Calculated properties

Calculations on La$_2$O$_2$Se (lanthanum oxyselenide) (I4/mmm) (biaxially strained by -1% in the (001) plane) with PET-OMat-S (machine-learned potential) yield a volume of 20.6 A^3/atom. In experiments on unstrained La2O2Se (P-3m1), the volume is 20.44 Å³/atom (diffraction).
With r2SCAN, we obtain for ZnCdSn$_3$O$_8$ (Cm) (remark: doubtful: the cell and its end members may not have kept one structure) a mixing energy relative to Cd$_2$Sn$_3$O$_8$ and Zn$_2$Sn$_3$O$_8$ in the C2/m structure of 9.352 meV per atom.
Calculations on K$_2$MgGeTe$_4$ (I-42m) (same cell size and shape as K$_2$MgSnTe$_4$) with vdW-DF2 yield a softest optical mode frequency at q = 0 (negative if unstable) of 52.44 cm⁻¹.
Calculations on WAlS$_4$ (Cmmm) (+5.4% shear deformation between [100] and [001]) with optPBE-vdW (remark: without LO-TO splitting) yield a maximum zone-center phonon frequency (no LO-TO splitting) of 450 cm⁻¹.
With r2SCAN, we obtain for Mn2Fe2InGa3 (Fmmm) (remark: not the ground state; doubtful) a volume of 14.6 A^3/atom.
Calculations on Rb$_2$CaCl$_2$Br$_2$ (I4/mmm) with r2SCAN yield a mean electronic dielectric constant ε$_∞$ of 2.525, a long-wavelength refractive index n$_∞$ averaged over polarisation directions of 1.589 and a birefringence (n$_e$ − n$_o$) of 0.015.
With PBEsol, we obtain for K2NiF4-type Ca2SiO4 (I4/mmm) (+2% biaxial strain in the (100) plane) a volume of 10.8 A^3/atom. Measurements on unstrained Ca2SiO4 (P21/c) find a volume of 12.37 Å³/atom (diffraction).
Calculations on Ag$_3$VS$_2$Te$_2$ (Cmm2) with r2SCAN yield a softest optical mode frequency at q = 0 (negative if unstable) of 33.16 cm⁻¹, a Tr(κ$_L$)/3 at 300 K of 1.613 W m-1 K-1 and an average lattice thermal conductivity of the isotopically pure crystal at 300 K of 1.617 W m-1 K-1.